Computed values

GGA-PBE run on B1 barium selenide, under an applied pressure of 1.5 GPa finished: average volume per atom = 35.7 Å3/atom [lab value: BaSe (Fm-3m) at ambient pressure: volume 35.94 Å³/atom (diffraction)]
SevenNet-0 (machine-learned potential) run on In5AlP6 (Pm), +0.5% biaxial strain in the (001) plane finished: strain energy per atom = 0.445 meV atom⁻¹, half-trace of the in-plane stress tensor (compression negative) = 0.556 GPa